AlTi (Pnma) by LDA -> volume per atom 15 Å³ per atom
ilmenite SnCdO3 (R-3), +0.75% uniaxial strain along [11-20] by LDA -> volume per atom 13 Å³ per atom
CoSrSi (P4/nmm) by PBEsol -> volume per atom 22 Å³ per atom
VTlTe3 (C2221) by TM -> volume per atom 28 Å³ per atom
HfSn2F8 (C2/m) by LDA -> volume per atom 16 Å³ per atom
Al5V (P6322) by PET-OMAD-S (machine-learned potential) -> volume per atom 15 Å³ per atom
Rb3CsTe2 (P-4m2) by HSEsol -> volume per atom 52 Å³ per atom
Hf3ZrO (Pm-3m) by TPSS -> volume per atom 18 Å³ per atom
HgZnSeTe (P3m1), -3% biaxial strain in the (001) plane by r2SCAN -> volume per atom 28 Å³ per atom
delafossite CuScO2 (R-3m), -1.6% uniaxial strain along [1-100] by rVV10 -> volume per atom 13 Å³ per atom; vs expt.: unstrained CuScO2 (R-3m): volume 12.75 Å³/atom (diffraction)
AgNCO (P21/m), -4.5% uniaxial strain along [100] by r²SCAN+D3(BJ) -> volume per atom 14 Å³ per atom; vs expt.: unstrained AgNCO (P21/m): volume 14.89 Å³/atom (diffraction)
WIn6O12 (R-3) by PET-OMAD-S+D3(BJ) (machine-learned potential) -> volume per atom 12 Å³ per atom; vs expt.: volume 12.19 Å³/atom (diffraction)